Calculated properties

* Nb₅Sb₄ in #87: PBEsol + SOC energy below which phonons contribute half of the electrical resistivity at 77 K 14 meV
* BiIrTe in #198: DFT (r2SCAN) Fröhlich polaron constant α of conduction electrons 0.166, Eb (electron polaron) 3.2 meV, electron polaron mass 0.32 m_0, hole Fröhlich coupling constant 0.156, h⁺ polaron binding energy 3.0 meV, effective mass of the hole polaron 0.29 m_0
* BaAl₂Te₂Se₂ in #66: r2SCAN+rVV10 enthalpy of formation -1.26 eV per atom
* ZrV2O7 in Pa-3: DFT (r2SCAN) static εr 16.8 [observed: static permittivity 15.8 (ceramic, 298 K, above 10 MHz, ionic relaxation and grain-boundary polarisation frozen out, some porosity)]
* Sr3Ca3TiS8 in R-3m: r2SCAN+rVV10 constant-volume specific heat capacity at 298 K 0.503 J g⁻¹ K⁻¹
* type-IV clathrate silicon in #191, at 600 kelvin: DFT (r2SCAN) lattice thermal conductivity along the a axis within a single 100 nm grain 6.8 W/m-K, lattice thermal conductivity along the b axis within a single 100 nm grain 6.8 W/m-K, c-axis κph within one 100 nm crystallite 7.0 W/m-K
* SnGeO4 in Cmmm: DFT (r2SCAN) r.m.s. amplitude of vibration of oxygen parallel to the a axis at 298 K 0.069 Å, root mean square displacement (RMSD) of O along the crystallographic b axis at 298 K 0.077 Å, root-mean-square displacement of oxygen along the c axis at 298 K 0.060 Å
* CdAlAsSe in R3m: r2SCAN+rVV10 frequency-pressure slope of the highest phonon mode 5.7 cm-1/GPa, −d ln ω_max/d ln V 1.06, minimum mode Grüneisen parameter for frequencies at or above 50 cm-1 -2.2, incompressibility 65 GPa
* thortveitite-type scandium disilicate, electron transport: HSE06 + SOC Seebeck coefficient at 600 K and a carrier concentration of 1e+18 cm⁻³ -666 μV/K, Seebeck coefficient at 600 K and a carrier concentration of 1e+19 cm⁻³ -468 μV/K, Seebeck coefficient at 600 K and a carrier concentration of 1e+20 cm⁻³ -274 μV/K, Seebeck coefficient at 600 K and a carrier concentration of 1e+21 cm⁻³ -107 μV/K
* Ca3MnO4 in C2/m: r2SCAN+U and HSE06 optical permittivity ε_opt 3.59, lattice contribution to the permittivity ε_latt 14.9, refractive index 1.90, birefringence Δn 0.011, reflectance in the transparent region below the gap 0.096, electronic polarizability 11.5 Å³ per formula unit
* tellurium in #148: r2SCAN+rVV10 (remark: without LO-TO splitting) highest phonon wavenumber at q = 0 (without LO–TO splitting) 131 cm^-1 [observed: Te (P3221): highest zone-centre phonon 141 cm⁻¹ (Raman at room temperature)]
* Sr₅Al₂F₁₆ in #68: DFT (r2SCAN) frequency-pressure slope of the highest phonon mode 7.6 cm-1/GPa, −d ln ω_max/d ln V 0.77, minimum mode Grüneisen parameter for frequencies at or above 50 cm-1 -1.0, incompressibility 69 GPa
* FeAs₂O₆ in #12: r2SCAN+U volume per atom 10.2 Å^3/atom
* LaCrGeO5 in Pbam: r2SCAN+U and HSE06 maximum polar-mode LO frequency ωLO 810 cm^-1
* Ca₂FeN₂ in #12, N 1s level, reference: TiN, in space group 225: DFT (r2SCAN) EB measured from E_VBM 395.79 eV, core-level binding energy shift -1.38 eV, core-level binding energy shift due to initial-state effects -1.58 eV, final-state screening contribution to the chemical shift 0.20 eV
* Zr₂InN in #194, at 600 kelvin: DFT (r2SCAN) (remark: metallic, and in good metals electrons carry most of the heat; by r2SCAN, their part is 23 W/(m K) at 300 K; the lattice part leaves out scattering by electrons, so may be too high) phonon thermal conductivity along the a axis 7.2 W/m-K, lattice thermal conductivity along the b axis 7.2 W/m-K, lattice thermal conductivity along the c axis 3.4 W/m-K